{"formula": "SnPtS2Se2", "sg": "C2/m", "case": "2D sheet, 2 layers", "xc": "r2SCAN+rVV10", "VBM depth below vacuum [eV]": 5.65}
{"formula": "wurtzite ZnO", "sg": "P63mc", "case": "(10-10) surface, 5.6 Å film", "xc": "PBE+D3+U", "VBM depth below vacuum [eV]": 6.18, "experiment": "ionisation energy 7.82 eV ((10-10) face)"}
{"formula": "fluorite CdF2", "sg": "Fm-3m", "case": "(111) surface, 15.9 Å film", "xc": "GGA-PBE", "VBM depth below vacuum [eV]": 8.27, "experiment": "CdF2 (Fm-3m): ionisation energy 11.7 eV (photoemission threshold, Ar-sputtered and annealed surface, UPS)"}
{"formula": "InAlGaAs3", "sg": "C2221", "case": "(110) facet, 5.5 Å film", "xc": "GGA-PBEsol", "VBM depth below vacuum [eV]": 4.23}
{"formula": "ordered Ge0.5Si0.5O2", "sg": "P21/c", "case": "(001) facet, 4.7 Å film", "xc": "HSE06@PBE", "VBM depth below vacuum [eV]": 8.70}
{"formula": "YCl3 (yttrium chloride)", "sg": "C2/m", "case": "2D sheet, 2 layers", "xc": "r2SCAN+D3(BJ)", "VBM depth below vacuum [eV]": 8.65}
{"formula": "SnSeS", "sg": "Imma", "case": "(110) facet, 13.3 Å film", "xc": "revPBE+D3(BJ)", "VBM depth below vacuum [eV]": 5.65}
{"formula": "tetragonal silver gallium sulfide", "case": "(110) facet, 4.0 Å film", "xc": "PBE+D3(BJ)", "VBM depth below vacuum [eV]": 6.31}